Simulation summary

compound, symmetry, case, theory, remark, result, measured
monoclinic CuBOSe, "Cc, no. 9", -, DFT (PBEsol), without LO-TO splitting, maximum zone-center phonon frequency (no LO-TO splitting) 1142 cm⁻¹, -
211 MAX phase vanadium aluminum carbide, -, -1% (11-20) biaxial strain, r2SCAN meta-GGA, -, lowest Γ-point phonon frequency excluding acoustic modes (imaginary reported as negative) 115.1 cm⁻¹, -
chalcopyrite CuBS₂, -, -, revPBE0, -, theoretical bandgap 3.50 eV, "band gap = 3.61 eV (powder, UV-Vis diffuse reflectance)"
ScHfSbO6, P312, -, SevenNet-0+D3(BJ) (machine-learned potential), -, lowest Γ-point phonon frequency excluding acoustic modes (imaginary reported as negative) 78.27 cm⁻¹, -
tetragonal RbNa₂TeF, "P4/mmm, no. 123", -, DD-r2SCANH, -, theoretical minimum direct band gap 3.299 eV, -
cubic CsKBr₂, "Fm-3m, no. 225", in the unit cell of RbKBr₂, HSE06+BSE, -, index of refraction n at a wavelength of 589 nm accounting for electron-hole attraction 1.940, -
hexagonal TiMo₂SiC₂, "P6₃/mmc, no. 194", -, PET-OMAD-S (machine-learned potential), -, lowest Γ-point phonon frequency excluding acoustic modes (imaginary reported as negative) 78.89 cm⁻¹, -
HfTiSe2Te2, P3m1, +1% biaxial strain in the (0001) plane, DFT-LDA, -, electronic density of states near the Fermi level (within about 0.2 eV) 0.367 states/eV per atom; energy difference ΔE with respect to the unstrained lattice 1.537 meV atom⁻¹; average in-plane stress (tensile positive) 1.094 GPa, -
rhombohedral GeSnSeTe, "R-3m, no. 166", -, rVV10+U, -, electronic density of states near the Fermi level (within about 0.2 eV) 0.015 states/eV per atom, -
cubic TaNb₂Ru, "F-43m, no. 216", -, HSE06 hybrid DFT, -, theoretical bandgap 0.00 eV, -
orthorhombic MgZn₃SeTe₃, "Pmm2, no. 25", -, r2SCAN meta-GGA, -, εs 9.5, -
chalcopyrite copper aluminum disulfide, -, +2% uniaxial deformation along [001], DFT (PBEsol), -, V/N 18.1 Å³/atom, unstrained CuAlS2 (I-42d): volume = 18.38 Å³/atom (diffraction)
tetragonal YOs₂Al₂B, "P4/mmm, no. 123", -, HSE06 hybrid DFT, -, stiffness matrix element C33 295.4 GPa; stiffness matrix element C44 74.84 GPa; Voigt-Reuss-Hill Poisson ratio ν_VRH 0.237; polycrystalline longitudinal sound velocity 5.868 km s⁻¹; transverse elastic wave velocity in the polycrystal 3.445 km s⁻¹; elastic-constant Debye temperature TD 452.8 K, -
cubic BeZn₃S₄, "P-43m, no. 215", -, mTASK, -, electron effective mass m* 0.40 m_e, -
SrLaIr, P3m1, -, DFT (PBEsol), -, lowest Γ-point phonon frequency excluding acoustic modes (imaginary reported as negative) 85.06 cm⁻¹; e-ph resistivity at room temperature (I ∥ ab) 44.04 μΩ cm; phonon resistivity ρph parallel to c at room temperature 42.73 μΩ cm; λep 0.196; electron mean free path λ (300 K) 9.804 nm, -
trigonal Cd₂HgZnS₄, "P3m1, no. 156", -, Stillinger-Weber (force field), -, VRH shear modulus G 35.79 GPa; VRH Young's modulus 92.38 GPa; stiffness matrix element C11 124.6 GPa; stiffness matrix element C12 48.75 GPa; stiffness matrix element C13 46.30 GPa; stiffness matrix element C33 129.8 GPa, -
tetragonal ScGaAlN₃, "I4mm, no. 107", -, DFT (PBEsol), -, formation energy from the elements -1.14 eV per atom, -
tetragonal FeGe₂ (iron digermanide), "I4/mcm, no. 140", -2.4% uniaxial deformation along [001], PBEsol+SOC, -, electronic density of states near the Fermi level (within about 0.2 eV) 0.466 states/eV per atom; largest local spin magnetic moment μ_spin 1.326 μ_B; largest orbital moment magnitude on any atom 0.022 μ_B, "unstrained FeGe2 (I4/mcm): ordered moment = 1 μB (for Fe, 4.2 K, approximate)"
rhombohedral CaZnBr₂, "R-3m, no. 166", in the unit cell of CaHgBr₂, r2SCAN meta-GGA, -, average nearest-neighbor distance 3.148 Å; ⟨d⟩ from the Zn site to its 8 NNs 4.128 Å, -
monoclinic Y₂Br₄ICl, "Cm, no. 8", -, r2SCAN+rVV10, -, hole conductivity effective mass (directional harmonic mean) 1.564 m_e, -
triclinic Sr₄ZrPb₃O₁₂, "P-1, no. 2", +0.8% (010) biaxial strain, r2SCAN meta-GGA, without LO-TO splitting, maximum zone-center phonon frequency (no LO-TO splitting) 685 cm⁻¹, -
Pb3SnSe3Te, R3m, -3% biaxial strain in the (0001) plane, r2SCAN meta-GGA, doubtful: the cell's symmetry or starting geometry may have kept it from a lower structure, lattice parameter c 44.46 Å; volumetric mass density 7.838 g cm⁻³; average nearest-neighbor distance 3.048 Å; shortest Pb nearest-neighbour distance 3.042 Å; d_max from Pb to its first coordination shell 3.223 Å; strain perpendicular to the (0001) plane 2.695 %, -
rhombohedral MgZn₄Se₂Te₃, "R3m, no. 160", +2% uniaxial deformation along [1-100], DFT (PBEsol), -, theoretical minimum direct band gap 0.547 eV, -
tetragonal GeSi₃, "P-4m2, no. 115", "(001) biaxial strain, ε∥ = +1.5%, ε⊥ = 0", GFN1-xTB (tight binding), -, energy difference ΔE with respect to the unstrained lattice 5.480 meV atom⁻¹; average in-plane stress (tensile positive) 2.480 GPa, -
V2Al, Cmcm, "+3% biaxial strain in the (010) plane, other dimensions held", DFT (PBEsol), -, electronic density of states near the Fermi level (within about 0.2 eV) 0.976 states/eV per atom; energy difference ΔE with respect to the unstrained lattice 26.22 meV atom⁻¹; average in-plane stress (tensile positive) 9.545 GPa, -
hexagonal ZnS (zinc sulfide), "P6₃mc, no. 186", -, DFT (PBEsol), -, lowest Γ-point phonon frequency excluding acoustic modes (imaginary reported as negative) 17.60 cm⁻¹; direction-averaged optical dielectric constant 6.088; mean long-wavelength refractive index 2.467; extraordinary minus ordinary refractive index 0.002, "ZnS (cubic, F-43m): refractive index = 2.4 (at 632 nm, 298 K); ZnS (phase not stated): electronic permittivity = 5.2; ZnS (wurtzite, P63mc): size of the birefringence = 0.02"
tetragonal CeRuAsO, "P4/nmm, no. 129", -, PBEsol+U+SOC, -, electronic density of states near the Fermi level (within about 0.2 eV) 1.308 states/eV per atom; largest local spin magnetic moment μ_spin 0.521 μ_B; largest orbital moment magnitude on any atom 0.513 μ_B, -
rhombohedral GeTe (germanium telluride), "R-3m, no. 166", -, rVV10, -, volumetric mass density 5.534 g cm⁻³; average nearest-neighbor distance 2.812 Å; lattice parameter along the a axis 4.128 Å; lattice parameter c 24.43 Å; minimum nearest-neighbour distance for Ge 2.812 Å, GeTe (R3m): density = 6.2 g/cm³
θ-tantalum nitride, -, -, HSE06 hybrid DFT, -, electronic density of states near the Fermi level (within about 0.2 eV) 0.021 states/eV per atom, -
tetragonal Co₂HfSi₂, "I4/mmm, no. 139", +2% (110) biaxial strain, HSE06 hybrid DFT, -, theoretical bandgap 0.00 eV, -
monoclinic Ag₂HgSiS₃Se, "Cm, no. 8", -, DFT (PBEsol), -, theoretical bandgap 0.33 eV, -
tetragonal In₄P₃Sb, "I-42m, no. 121", -, DFT (PBEsol), without LO-TO splitting, maximum zone-center phonon frequency (no LO-TO splitting) 319 cm⁻¹, -